Calculated properties

Within DFT (r2SCAN), LaSbS$_2$F$_2$ (space group Pmn2$_1$, No. 31) (remark: without LO-TO splitting) is found to have a maximum zone-center phonon frequency (no LO-TO splitting) of 382 1/cm.
Within PET-OMat-S+D3(BJ) (machine-learned potential), MgTiRhTl (space group F$\bar{4}$3m, No. 216) (remark: without LO-TO splitting) is found to have a maximum zone-center phonon frequency (no LO-TO splitting) of 298 1/cm.
Within r2SCAN+D3(BJ), Sn$_3$PtS$_6$Se$_2$ (space group P3m1, No. 156) ([11$\bar{2}$0] axis strained uniaxially by -1.2%) (remark: without LO-TO splitting) is found to have a maximum zone-center phonon frequency (no LO-TO splitting) of 363 1/cm.
CoGe$_2$ (space group Cmce, No. 64) was studied in DFT (r2SCAN) (remark: without LO-TO splitting), where its maximum zone-center phonon frequency (no LO-TO splitting) equals 294 1/cm.
Within DFT (r2SCAN), TiCu$_2$Zn (space group F$\bar{4}$3m, No. 216) (remark: without LO-TO splitting) is found to have a maximum zone-center phonon frequency (no LO-TO splitting) of 282 1/cm.
Nb$_2$MoIr (space group Fm$\bar{3}$m, No. 225) was studied in PET-OMAD-S (machine-learned potential) (remark: without LO-TO splitting), where its maximum zone-center phonon frequency (no LO-TO splitting) equals 206 1/cm.
Within hybrid DFT (HSE06), Ag$_2$SnTeO$_6$ (space group R3, No. 146) (remark: without LO-TO splitting) is found to have a maximum zone-center phonon frequency (no LO-TO splitting) of 684 1/cm.
Within PET-OMAD-S (machine-learned potential), TaAs$_2$ (space group P4/nmm, No. 129) (remark: without LO-TO splitting) is found to have a maximum zone-center phonon frequency (no LO-TO splitting) of 271 1/cm. In the lab, TaAs2 (monoclinic, C2/m) shows a highest zone-centre phonon of 286.3 cm⁻¹ (single crystal, 10 K, polarized Raman scattering).
Within optB88-vdW, CdI2-type SnSe$_2$ (remark: without LO-TO splitting) is found to have a maximum zone-center phonon frequency (no LO-TO splitting) of 226 1/cm.
Within HSE06+D3(BJ), HfSe$_3$ (space group P2$_1$/m, No. 11) (sheared by +2.25% between the [100] and [010] axes) (remark: without LO-TO splitting) is found to have a maximum zone-center phonon frequency (no LO-TO splitting) of 301 1/cm. Experiment gives unstrained HfSe3 (type B, P21/m) a highest zone-centre phonon of 296 cm⁻¹ (Ag diatomic stretching mode, Raman scattering).
Al$_3$BN$_2$P$_2$ (space group P$\bar{4}$m2, No. 115) (+2.4% (001) biaxial strain, out-of-plane dimension fixed) was studied in DFT (r2SCAN) (remark: without LO-TO splitting), where its maximum zone-center phonon frequency (no LO-TO splitting) equals 694 1/cm.
Within SevenNet-0 (machine-learned potential), Cs$_2$BiOF$_5$ (space group I4mm, No. 107) (remark: without LO-TO splitting) is found to have a maximum zone-center phonon frequency (no LO-TO splitting) of 613 1/cm.
PbGe9Si2 (space group P3m1) was studied in DFT (r2SCAN) (remark: without LO-TO splitting), where its maximum zone-center phonon frequency (no LO-TO splitting) equals 384 1/cm.
TiPdAu (space group I4mm) (-1% biaxial strain in the (110) plane) was studied in DFT (r2SCAN) (remark: without LO-TO splitting), where its maximum zone-center phonon frequency (no LO-TO splitting) equals 223 1/cm.
BiAlPAs (space group P-4m2) (on the lattice of TlAlPAs) was studied in DFT (r2SCAN) (remark: without LO-TO splitting), where its maximum zone-center phonon frequency (no LO-TO splitting) equals 443 1/cm.
Within PET-OMat-S (machine-learned potential), Y$_2$BiO$_2$ (space group I4/mmm, No. 139) ([100] axis strained uniaxially by +1.5%) (remark: without LO-TO splitting) is found to have a maximum zone-center phonon frequency (no LO-TO splitting) of 516 1/cm.